DFT results

When Sc2InY2N5 in R-3m is calculated with PET-OMat-S (machine-learned potential), the V/N is 13.1 Å^3/atom.
We ran PBEsol on RbHgH3 in Pm-3m and found that its E_form is -0.01 eV atom⁻¹.
When Zn4Ta2O9 in P-3c1 is calculated with r²SCAN, the V/N is 11.0 Å^3/atom.
We ran MACE-MPA-0 (machine-learned potential) on Ag2MnSnS4 in I-42m (under biaxial strain of -2% in the (001) plane) and found that its strain energy is 2.507 meV per atom and its average in-plane stress (σxx + σyy)/2 (tensile > 0) is -0.855 GPa.
When WTiO4 in C2/m (-1.5% biaxial strain in the (001) plane) is calculated with MACE-MPA-0 (machine-learned potential), the strain energy is 4.572 meV per atom and the average in-plane stress (σxx + σyy)/2 (tensile > 0) is -3.841 GPa.
When Al2NP in R3m is calculated with r²SCAN (remark: without LO-TO splitting), the maximum zone-center phonon frequency (no LO-TO splitting) is 662 cm^-1.
When CsBa2V3O10 in P4/mmm is calculated with PBE+U, the lattice parameter a is 3.801 Å and the cell parameter along the c axis is 16.05 Å.
We ran LDA on Be5Sc in P6/mmm (under biaxial strain of -1.5% in the (0001) plane) and found that its V/N is 9.7 Å^3/atom.
When Co3PdPt2 in P3m1 (on the lattice of Co3PdNi2) is calculated with r²SCAN, the N(E) within ~0.2 eV of EF is 0.683 states/eV per atom, the spin polarization near EF is -59.60 % and the largest atomic spin magnetic moment is 1.970 Bohr magnetons.
We ran PBEsol on Ti4CN2 in I4/mmm and found that its ρ_calc is 5.080 g/cm^3, its average nearest-neighbor distance ⟨dNN⟩ is 2.069 Å, its lattice parameter a is 4.211 Å, its cell parameter along the c axis is 8.534 Å and its avg. 1NN shell distance (Ti site) is 2.103 Å.
We ran PBEsol on ordered Cd0.5Zn0.5O in Pmc2_1 and found that its lowest zone-center optical phonon frequency (negative if imaginary) is 51.95 cm^-1.
We ran PET-OMat-S (machine-learned potential) on Li4CuAsF3 in P6/mmm (+0.75% uniaxial strain along [0001]) and found that its V/N is 13.3 Å^3/atom.
When MgSnO3 in Pm-3m is calculated with PET-OMAD-S (machine-learned potential), the K0 is 166 GPa.
We ran PBE on Sc2BiFeO6 in Cm (under biaxial strain of -1% in the (001) plane) and found that its largest atomic spin magnetic moment is 4.306 Bohr magnetons.
When ordered GaTe0.5Se0.5 in P-6m2 (uniaxial strain ε = +0.8% along [1-100]) is calculated with PBE+D3(BJ), the V/N is 27.4 Å^3/atom.
We ran PBE0@PBE on Ca3WO6 in R-3 and found that its calculated minimum vertical band gap is 5.942 eV.
When Co3PdGeSi3 in R3 is calculated with PBE, the V/N is 12.1 Å^3/atom.
We ran r2SCAN+D3(BJ) on Ga6Se2Te7 in C2/m and found that its mean bond length between the Ga site and its 6 nearest neighbours is 2.810 Å.
When BiRuO3 in R3c (-3.6% biaxial strain in the (0001) plane) is calculated with r²SCAN, the V/N is 12.4 Å^3/atom.
We ran LDA on Nb2WMoSe8 in Imm2 and found that its N(E) within ~0.4 eV of EF is 0.398 states/eV per atom.
We ran PBEsol on monoclinic zirconia (uniaxial strain ε = +1% along [010]) and found that its lattice parameter a is 5.106 Å, its b lattice parameter is 5.267 Å, its cell parameter along the c axis is 5.268 Å, its ρ_calc is 5.854 g/cm^3, its average nearest-neighbor distance ⟨dNN⟩ is 2.089 Å and its shortest O nearest-neighbour distance is 2.058 Å. Experiment gives ZrO2 (P21/c) a = 5.147, b = 5.204, c = 5.313 Å (X-ray powder diffraction, on the paper's own axes). Experiment gives unstrained ZrO2 (α, P21/c) a density of 5.68 g/cm³.
When lithium niobate in C2/m (-2.25% biaxial (010) strain at constant perpendicular cell length) is calculated with PBE, the average nearest-neighbor distance ⟨dNN⟩ is 1.959 Å, the shortest O nearest-neighbour distance is 1.938 Å and the maximum first-shell O–neighbour separation r_max is 2.077 Å.
We ran PBEsol on InGaAl2P4 in Cm and found that its V/N is 21.5 Å^3/atom.
When ThOs2B2 in Fddd (+0.5% biaxial strain in the (010) plane) is calculated with r²SCAN, the V/N is 15.3 Å^3/atom.
When ordered AuCl0.5Br0.5 in I4_1md is calculated with PBE+D3(BJ), the mh* (harmonic average over directions) is 1.026 m₀.
When an atomically thin sheet of ordered GeSe0.5S0.5 is calculated with HSEsol, the electron affinity χ is 3.09 eV.
We ran HSE06@PBE on WMoSeTe3 in P3m1 (sheared by +1.5% between the [11-20] and [1-100] axes) and found that its calculated electronic band gap is 1.05 eV.
We ran PBEsol on corundum-type chromia (under biaxial strain of -3% in the (0001) plane) and found that its net magnetic moment μ is 0.00 Bohr magnetons per atom.
We ran PBEsol on Mg2GeSiO6 in R3 and found that its V/N is 9.4 Å^3/atom.
When CdHgMn2S4 in P3m1 (with the lattice vectors of CdHgZn2S4) is calculated with HSE06, the net magnetic moment μ is 1.25 Bohr magnetons per atom.
We ran PBE on RuPdNi2Ge4 in Pm and found that its V/N is 15.0 Å^3/atom.
When NbPCl in P-6m2 is calculated with PBE+D3(BJ), the lattice parameter a is 3.164 Å, the cell parameter along the c axis is 12.37 Å, the ρ_calc is 4.936 g/cm^3 and the average nearest-neighbor distance ⟨dNN⟩ is 2.520 Å.